Simulation summary

Crystal; Space group; System; Method; Result; measured
La4PtZn; Pmn21; -; linear response in PBEsol; λ_ep 1.13; -
Au2ScSi2; I4/mmm; -; DFT-r2SCAN; ΔH_f -0.4 eV per atom; -
GeHg2Te4; I-4; -; r2SCAN, of the electrons alone, at long wavelengths; "birefringence δ 0.078; optical index n 3.640"; -
In9KNi2; P6/mmm; wavelength: 633, thickness: 10; DFT-PBEsol; "spectrally averaged (400–700 nm) volume-normalised absorption of a small nanosphere in water 12.1 μm² per μm³; spectrally averaged (700–1350 nm) volume-normalised absorption of a small nanosphere in water 2.9 μm² per μm³; ⟨ε_2^inter⟩ (λ = 800–2500 nm) 61.0"; -
AuK2Sb; Cmcm; -; r2SCAN, of the electrons alone, at long wavelengths; "birefringence δ 0.737; optical index n 2.644"; -
TlBi3O4I2; Amm2; gap: HSE06, wavelength: 1550, thickness: 500; PBE with spin-orbit coupling, by independent particles and with the shift to HSE06's gap, at long wavelengths; "zero-frequency IPA refractive index n(0) including spin–orbit interaction 2.67; long-wavelength birefringence in the independent-particle approximation with spin-orbit coupling 0.231"; -
AlBe2GeLi4; P-6m2; -; DFT-r2SCAN; "mass per unit volume 1.98 g/cc; cohesion energy 2.76 eV per atom; electronic density of states at the Fermi level N(E_F) 0.184 per eV per atom"; -
MoSb2TiZr2; P-4m2; -; DFT-r2SCAN; ΔH_f -0.6 eV per atom; -
Cs2LiS4Ta; Fddd; -; DFT-HSE06; ΔH_f -1.4 eV per atom; -
BaZn2O3; Cmc21; -; DFT-r2SCAN; static ε_r 13; -
Ir2ZnGe3; Pn-3m; -; r2SCAN, from the optical spectrum; plasma frequency of the conduction electrons 4.84 eV; -
LaPt2Si2Y; P-6m2; -; PBEsol, harmonic; "minimum PBEsol ω_opt at Γ (< 0 if imaginary) 80 cm^-1; highest Γ-point phonon frequency without LO-TO splitting (PBEsol) 315 cm^-1; PBEsol-calculated frequency of the lowest-lying cell-doubling phonon (negative for an unstable mode) -30 cm^-1; most negative phonon frequency (PBEsol, 0 if no imaginary modes) -30 cm^-1; upper edge of the PBEsol phonon spectrum 330 cm^-1"; -
AlHf3N2; P63/mmc; -; isotropic Eliashberg theory in PBEsol; superconducting T_c within the isotropic approximation to Eliashberg theory 0.4 K; -
Al3BeGe2Sc3; P-62m; -; DFT-r2SCAN; cell volume per atom 17 A^3/atom; -
zircon-type BNbO4; -; -; r2SCAN+rVV10; "maximum phonon frequency ω_max at the Gamma point (no NAC) 993 cm^-1; frequency of the most intense Raman mode in the 120–400 cm⁻¹ range 238 cm^-1; scattering efficiency S of the strongest band at Raman shifts from 120 to 400 cm⁻¹ 97.3 10⁻⁹ per cm and steradian; Raman efficiency summed over all non-longitudinal modes between 120 and 400 cm⁻¹ 142.3 10⁻⁹ per cm and steradian; fraction of the full spectrum's integrated Raman intensity due to the strongest line from 120 to 400 cm⁻¹ 7 %"; -
HgHCO3; P21/c; -; HSE06+D3; magnetic moment 0.0 Bohr magnetons per atom; -
LiSr2Bi; Fm-3m; -; DFT-HSE06; magnetic moment 0.0 Bohr magnetons per atom; -
GaNbO6Sr2; R-3; -; DFT-HSE06; calculated E_g^dir 5.00 eV; GaNbO6Sr2 (I4/m): band gap 3.8 eV (powder, diffuse reflectance)
dolomite-type Mg0.5Cd0.5CO3; -; temperature: 300; Boltzmann equation in r2SCAN; "Tr(κ_L)/3 (r2SCAN, T = 300 K) 6.37 W m-1 K-1; worst-direction phonon thermal conductivity k_ph at room temperature (Boltzmann transport, r2SCAN) 5.58 W m-1 K-1; r2SCAN Boltzmann-transport lattice thermal conductivity anisotropy (highest/lowest direction) at room temperature 1.21; mean relative phonon linewidth at room temperature (r2SCAN) 1.7 %; r2SCAN BTE coherent share of κ_lat at room temperature 5 %"; -
NiSiTh; I41md; -; r2SCAN+rVV10; "bandwidth of hyperbolic dispersion 0.00 eV; chroma C* 3; L* value 77; a* value -1; yellowness (b*) 2; smallest principal value of ħω_p 2.64 eV"; -
AgH2Pd2; P63/mmc; -; DFT-r2SCAN; "mass per unit volume 9.79 g/cc; E_compound − E_competing phases 30 meV/atom; cohesion energy 3.21 eV per atom; electronic density of states at the Fermi level N(E_F) 0.25 per eV per atom"; -
BGGS (BaGa2GeS6); P1; -; r2SCAN+rVV10; cell volume per atom 23 A^3/atom; -
BiHLa4O9S3; Pc; -; HSE06 with spin-orbit coupling; "HSE06 spin-splitting energy ΔE at the CBM 152 meV; Rashba spin-orbit coupling parameter at the bottom of the conduction band in HSE06 1.69 eV Å; proportion of conduction band edge spin polarization along one axis, HSE06 hybrid functional 96 %; overall proportion of CBM spin polarization along one axis from HSE06 94 %"; -
alpha-GeSe; Pnma; -; rev-vdW-DF2; magnetic moment 0.0 Bohr magnetons per atom; -